First-principles data

crystal, space group, system, expt., functional, remark, result
rutile GeO2, P42/mnm, "-3.6% uniaxial strain along [001], other dimensions held", "unstrained GeO2 (P42/mnm): electronic permittivity = 4.1 (in the basal plane); unstrained GeO2 (hexagonal, P3121): size of the birefringence = 0.04; unstrained GeO2 (tetragonal, rutile, P42/mnm): refractive index = 2.05", PBEsol, -, "lowest Γ-point phonon frequency excluding acoustic modes (imaginary reported as negative) 126.2 cm⁻¹; relative permittivity εr (electronic contribution, averaged over directions) 4.155; orientationally averaged refractive index in the long-wavelength limit 2.038; optical anisotropy Δn (ne − no) 0.049"
AgPtTa3W3, "Pmmm, #47", -2.25% (001) biaxial strain, -, EAM (force field), doubtful: it relaxed to a cell whose proportions differ from the given one's by over 8%, average volume per atom 16.7 Å³ per atom
Co4Ni3, "I4/mmm, #139", -, -, MACE-MPA-0 (machine-learned potential), -, average volume per atom 10.9 Å³ per atom
β-FeB, Pnma, -1% biaxial strain in the (001) plane, "unstrained FeB (Pnma): ordered moment = 1.1 μB (for Fe, 4 K, magnetisation)", r2SCAN, -, density of states N(E) averaged over approximately EF ± 0.2 eV 0.564 states/eV per atom; spin polarization ratio near the Fermi energy -41.24 %; maximum local spin moment 2.061 μ_B
In5N2Sb2As, C2, -, -, WC, doubtful: it includes the strain energy of another functional's geometry, E_form 0.07 eV atom⁻¹
BiInAg, "Imm2, #44", -, -, PBEsol, -, average volume per atom 24.0 Å³ per atom
Hf3SnO8, Pmm2, -, -, WC, -, calculated band gap 2.79 eV
MoTe4Br, "P-1, #2", at 4 GPa, -, LDA (VWN), -, "calculated direct gap Eg,dir 0.616 eV"
PtAu, P-6m2, "+2.25% biaxial strain in the (0001) plane, other dimensions held", -, PBEsol, -, mean nearest-neighbor separation 2.846 Å; minimum distance from Au to its nearest neighbors 2.846 Å; maximum distance from Au to its first-shell neighbors 2.895 Å
Pt3Ru5, "Pmm2, #25", -, -, PET-OMAD-S (machine-learned potential), -, Hill shear modulus 134.5 GPa; Young's modulus E in the Hill approximation 351.3 GPa
VWBiO6, "C2/m, #12", -, -, r2SCAN, -, maximum local spin moment 1.900 μ_B
Nb3S4Se2, -, sheet, -, PBE, -, "mean nearest-neighbor separation 2.500 Å; thickness between the outermost atoms 3.319 Å; lattice constant a 3.389 Å; cell parameter along the b axis 17.60 Å; ⟨dNN⟩ (Nb site, 6-fold coordination) 2.526 Å"
fluorite-type cobalt disilicide, -, -, -, PBE, -, density of states N(E) averaged over approximately EF ± 0.2 eV 0.350 states/eV per atom; mean carrier speed at the Fermi energy 7.377 10⁵ m/s
NiCoFe2, "P4/mmm, #123", -, -, PBE, -, magnetic moment per atom 1.98 μB/atom
BeKSb, "P63/mmc, #194", -, -, LAK, -, average volume per atom 28.4 Å³ per atom
NiCoSi4, "R-3m, #166", -, -, GFN1-xTB (tight binding), -, average volume per atom 14.2 Å³ per atom
NbHf2Sc, "Pmm2, #25", -, -, PET-OMAD-S (machine-learned potential), -, average volume per atom 20.8 Å³ per atom
Zn5Mg3O8, "P3m1, #156", -, -, PBEsol, -, calculated band gap 1.09 eV
VMoS3Te, "P3m1, #156", +2.4% biaxial (0001) strain at constant perpendicular cell length, -, PBE+D3(BJ), -, mean nearest-neighbor separation 2.451 Å; minimum distance from Te to its nearest neighbors 2.718 Å; maximum distance from Te to its first-shell neighbors 2.718 Å
Ni2RuCo, "C2/m, #12", -, -, PBE, -, density of states N(E) averaged over approximately EF ± 0.2 eV 1.522 states/eV per atom; mean carrier speed at the Fermi energy 2.448 10⁵ m/s; spin polarization ratio near the Fermi energy -20.21 %; maximum local spin moment 1.430 μ_B
Ni2FeMn, "Pmmm, #47", +1.6% (001) biaxial strain, -, PBEsol, not the ground state, maximum distance from Fe to its first-shell neighbors 2.504 Å; relative change in the (001) interplanar spacing -0.641 %
Cr5Te8, "P-3m1, #164", at 1 GPa, "CrTe1.6 (alloy, C2/m) at ambient pressure: saturation moment per atom = 0.9231 μB (saturation magnetization)", LDA, -, magnetic moment per atom 1.05 μB/atom
VTiO4, "Cmmm, #65", -, -, LDA, -, magnetic moment per atom 0.17 μB/atom
AlSc2N3, "I4/mmm, #139", -, -, PET-OMAD-S (machine-learned potential), -, Hill shear modulus 166.0 GPa; Young's modulus E in the Hill approximation 393.4 GPa; second-order elastic constant C11 433.2 GPa; second-order elastic constant C12 62.02 GPa; second-order elastic constant C13 121.2 GPa; second-order elastic constant C33 397.1 GPa